compound  symmetry  system  expt.  functional  remark  result
HfTiCrN3  Imm2  -  -  PBEsol  -  net magnetic moment 0.33 μB/atom
Al2SiTe  I-42d  -  -  r2SCAN  without LO-TO splitting  highest zone-center phonon frequency 471 cm-1
beryllium oxide  P63/m  -  BeO (P63mc): refractive index 1.718 (powder, fired at 1700 C); BeO (wurtzite, P63mc): exciton binding energy 175 meV  HSE06+BSE  -  binding energy of the lowest direct exciton 0.803 eV; energy of the lowest bright exciton 7.509 eV; refractive index at 589 nm with excitons 1.685
NbPtS3Se  P3m1  -  -  r2SCAN+rVV10  -  lowest optical phonon at the zone centre (negative if imaginary) 30.04 cm⁻¹
Mg4Cd2SOTe4  C2  -  -  SevenNet-0+D3(BJ) (machine-learned potential)  without LO-TO splitting  highest zone-center phonon frequency 470 cm-1
CaCu2SiS4  I-42m  -0.8% uniaxial strain along [100]  -  HSE06  -  volume 20.0 Å³/atom
GaFe2Mn  Fm-3m  -  -  vdW-DF-cx  not the ground state  calculated band gap 0.00 eV
PbZn2YMg  I-4m2  -  -  OFR2  -  volume 21.0 Å³/atom
Zr3Sb  Pm-3m  on the lattice of Ti3Sb  -  r2SCAN  -  mean distance to the nearest neighbour 2.928 Å; mean distance from the Zr site to its 12 nearest neighbours 2.928 Å
AlAuPd2  P4/mmm  -  -  PBEsol  -  bulk modulus 179 GPa
BiScOS2  Ima2  -  -  PBEsol  -  volume 18.5 Å³/atom
AlCoPt2  P4/mmm  -  -  r2SCAN+SOC  -  density of states within about 0.2 eV of the Fermi level 0.388 states/eV per atom; largest spin moment on one atom 1.956 μB; largest orbital moment on one atom, in size 0.047 μB
InAlBSb3  Pmn21  -  -  r2SCAN  -  mean electron effective mass 0.06 m_e
NiCuGe4  R-3m  -  -  HISS  doubtful: it relaxed to a cell whose proportions differ from the given one's by over 8%  density of states within about 0.2 eV of the Fermi level 0.273 states/eV per atom
LiNaK2SSe  Pmm2  -1% biaxial strain in the (100) plane  -  r2SCAN+D3(BJ)  -  energy relative to the unstrained cell 0.883 meV/atom; mean in-plane stress, positive in tension -0.589 GPa
Zn4HgSSe4  R3m  -  -  LDA  doubtful: it includes the strain energy of another functional's geometry  formation energy -0.56 eV/atom
AuInSb2  Pmm2  -  -  PET-OMAD-S (machine-learned potential)  doubtful: the cells may differ in a second way, such as a distortion that only some of them made, so their differences needn't come from the stated change; without LO-TO splitting  highest zone-center phonon frequency 145 cm-1
MgNaAsO4  I-4  at 5 GPa  -  MACE-MPA-0 (machine-learned potential)  -  volume 14.5 Å³/atom
ZrRuGa  Imma  -  -  PBEsol  -  longitudinal speed of sound in a polycrystal 5.491 km/s; transverse speed of sound in a polycrystal 2.748 km/s; elastic Debye temperature 363.2 K
VNbN2  P3m1  -  -  PBEsol  -  elastic constant C13 208.8 GPa; elastic constant C33 498.0 GPa; elastic constant C44 31.59 GPa; Drude plasma energy (mean over directions) 3.242 eV; Drude plasma energy (in the basal plane) 3.260 eV; Drude plasma energy (along c) 3.204 eV
Ti3N  P6322  -  -  PET-OMat-S (machine-learned potential)  -  formation energy -1.01 eV/atom
lead metaantimonate  C2/m  -  PbSb2O6 (P-31m): optical gap 3.54 eV (taking the edge as indirect, at an unstated temperature, by diffuse reflectance, on a powder)  GW (G₀W₀@r2SCAN)  -  calculated band gap 2.91 eV
ZnLi2GeS4  I-42m  -  -  PET-MAD-S 1.6 (machine-learned potential)  -  formation energy -1.06 eV/atom
BaZnCu2P2  P-3m1  -  -  WC  -  density of states within about 0.2 eV of the Fermi level 0.123 states/eV per atom